Task: estimate the r2SCAN+D3(BJ) result for a sheet of BiSbSe2Te [R3m] (1 layer).
Answer: calculated lowest direct bandgap 1.380 eV
In experiments on bulk BiSbSe2Te (tetradymite solid solution, R-3m), the band gap is 0.3 eV (77 K, scanning tunneling spectroscopy).

Task: estimate the HSE06 result for the (100) surface of Al5As2Sb3 [I-4m2] (8.5 Å film).
Answer: calculated lowest direct bandgap 1.708 eV

Task: estimate the LDA result for the (001) surface of B1 zinc oxide (6.4 Å thick film).
Answer: calculated lowest direct bandgap 2.269 eV
Measurements on bulk ZnO (P63mc) find a band gap of 3.44 eV (0 K).

Task: estimate the HSE06 result for ZrSnS₄ [P2/m, #10].
Answer: calculated lowest direct bandgap 1.296 eV

Q: What does HSE06@PBE give for the (110) surface of anatase hafnium oxide (4.2 Å thick film)?
A: The calculated lowest direct bandgap is 4.457 eV.
Measurements on bulk HfO2 (monoclinic, P21/c) find a smallest direct gap of 5.61 eV (powder, 300 K, diffuse reflectance).

Task: estimate the HSE06 result for the (110) surface of zinc-blende indium arsenide (17.2 Å thick film).
Answer: calculated lowest direct bandgap 1.075 eV
In experiments on bulk InAs (sphalerite, F-43m), the band gap is 0.36 eV (at Γ).

Task: estimate the r2SCAN+rVV10 result for a 2D sheet of SnBiSbTe₄ [R-3m, #166] (2-layer).
Answer: calculated lowest direct bandgap 0.614 eV

Q: What does HSE06 give for the (11-20) surface of PbSnSTe [R3m, #160] (4.3 Å thick film)?
A: The calculated lowest direct bandgap is 1.881 eV.

Q: What does PBE+D4 give for the (110) surface of zinc-blende gallium phosphide [F-43m, #216] (9.6 Å thick film)?
A: The calculated lowest direct bandgap is 1.683 eV.
As measured, bulk GaP (F-43m) has a smallest direct gap of 2.78 eV (298 K, at zone centre).

Task: estimate the HSE06@PBE result for the (10-10) surface of wurtzite aluminum nitride (13.5 Å thick film).
Answer: calculated lowest direct bandgap 4.116 eV
In the lab, bulk AlN (wurtzite, P63mc) shows a band gap of 6.2 eV (298 K).

Task: estimate the PBE+D3(BJ) result for BiSbI₆ [R3, #146].
Answer: calculated lowest direct bandgap 2.140 eV

Task: estimate the LDA result for a 2D sheet of Hf₂TiS₆ [C2/m, #12] (1 monolayer).
Answer: calculated lowest direct bandgap 0.438 eV

Task: estimate the HSE06@PBE result for the (010) surface of SnGeSi4 [Imm2] (6.0 Å film, hydrogen-capped).
Answer: calculated lowest direct bandgap 1.758 eV

Task: estimate the PBE0@PBE result for Li₂TaNbN₄ [C2/m, #12].
Answer: calculated lowest direct bandgap 2.779 eV

Q: What does GLLB-SC give for ordered Mg₀.₅Cd₀.₅Se [P3m1, #156]?
A: The calculated lowest direct bandgap is 2.577 eV.

Q: What does r²SCAN give for a 2D sheet of ordered GeS₀.₅Se₀.₅ [Pmc2₁, #26] (2-layer)?
A: The calculated lowest direct bandgap is 1.534 eV.
In experiments on bulk GeS0.5Se0.5 (alloy, Pnma), the smallest direct gap is 1.38 eV (polarised absorption and photoreflectance).